DFT results

When Cl$_6$GaNb (No. 148) is calculated with r2SCAN+D4, the V/N is 26 Å^3/atom.

When F$_7$K$_3$Si (No. 127) is calculated with r2SCAN+rVV10, the V/N is 14 Å^3/atom.

When IrSnZr (No. 189) is calculated with r2SCAN, the V/N is 19 Å^3/atom. Experiment gives IrSnZr (P-62m) a volume of 18.88 Å³/atom (diffraction).

We ran r2SCAN on Li$_2$MgSi (No. 187) and found that its V/N is 17 Å^3/atom.

When SnS (P63mc) is calculated with r2SCAN+rVV10, the V/N is 26 Å^3/atom. Experiment gives SnS (Pnma) a volume of 24.54 Å³/atom (diffraction).

We ran optB86b-vdW on beta-SeSn and found that its V/N is 27 Å^3/atom. Experimentally, SeSn (Fm-3m) has a volume of 27.27 Å³/atom (diffraction).

We ran PBEsol on LiPbCl3 (Cmcm) and found that its V/N is 22 Å^3/atom.

When CaIIrLa (No. 164) is calculated with r2SCAN+rVV10, the V/N is 30 Å^3/atom.

We ran r2SCAN on alpha-Ga$_4$GeO$_8$ (No. 12) and found that its V/N is 11 Å^3/atom. As measured, it has a volume of 10.84 Å³/atom (diffraction).

We ran r2SCAN on BLiMgO$_3$ (No. 176) and found that its V/N is 9 Å^3/atom.

We ran r2SCAN on ordered Rb$_{0.25}$Li$_{0.75}$F (No. 190) and found that its V/N is 15 Å^3/atom.

We ran HSE06 on F$_6$InNaTl$_2$ (No. 225) and found that its V/N is 17 Å^3/atom.